C2H7IN6 (Pna21): calculated and measured properties

Volume. Calculations give 11.85 Å³/atom with r2SCAN+rVV10. In the lab it is 12.54 Å³/atom (200 K, diffraction).